Crystal	Symmetry	Case	Functional	Remark	Result	experiment
hexagonal thallous arsenate	No. 173	-	PBEsol	-	static dielectric constant κ 13.2	-
triclinic barium lanthanum ruthenium oxide Ba2LaRuO6	P-1, triclinic	under 4 GPa pressure	MS-B86bl	not the ground state	maximum atom-resolved spin moment 2.028 Bohr magnetons	Ba2LaRuO6 (P-1) at ambient pressure: ordered moment = 1.96 μB (powder, for Ru, neutron diffraction)
Mg2Zr2Li	I4/mmm	-	r2SCAN	without LO-TO splitting	ω$_{max}$(Γ) 394 cm⁻¹	-
BeZnS2	I-42d	-	PBEsol	-	heat of formation -0.96 eV atom⁻¹	-
LaPt3Cu2	P6/mmm	-	HSE06	-	calculated energy band gap 0.00 eV	-
monoclinic BaSn$_2$O$_3$	No. 15	-	PET-OMat-S (machine-learned potential)	-	V/N 21.7 Å3/atom	-
hexagonal tungsten silicide	-	uniaxial strain ∥ [11$\bar{2}$0]: -0.8%	N12	-	E(ε) − E(0) 1.072 meV per atom; uniaxial stress (tension positive) -2.993 GPa	-
CN	Pnnm	+0.5% biaxial strain in the (010) plane	r2SCAN	without LO-TO splitting	ω$_{max}$(Γ) 1339 cm⁻¹	unstrained CN (Pbca): highest zone-centre phonon = 2340 cm⁻¹ (20 K, Raman spectroscopy)